- C₂Ga₂Ti₃V [#156]: HSE06 hybrid DFT calculated band gap 0.00 eV
- HfSnV [#139]: HSE06 hybrid DFT calculated band gap 0.00 eV
- In3Al2N4As [R3m], -3% biaxial strain in the (10-10) plane: WC calculated band gap 0.00 eV
- Hf₂N₄VZr [#156], keeping the Hf₂ZrTaN₄ lattice: HSE12 calculated band gap 0.00 eV
- Hf₃Sb₄Y₄Zr [#12]: r²SCAN+rVV10 calculated band gap 0.00 eV
- Au₂Cu₃ [#166]: optB88-vdW calculated band gap 0.00 eV
- Mo₂Nb₂RhTa [#107], P = 16 GPa: r2SCAN meta-GGA calculated band gap 0.00 eV
- Ta4CoSi [I422], +0.8% uniaxial strain along [110]: DFT (PBEsol) calculated band gap 0.00 eV
- ilmenite-type O₃SnTi [#148]: MN15-L calculated band gap 1.08 eV [experiment: band gap = 1.82 eV (powder, diffuse reflectance)]
- RbBrCl2 [P63/mmc]: rSCAN calculated band gap 2.74 eV
- Ga2Al2B3As7 [I-4m2]: HSE06 hybrid DFT calculated band gap 1.35 eV
- Mg₂PdPt [#139]: HSE12s calculated band gap 0.00 eV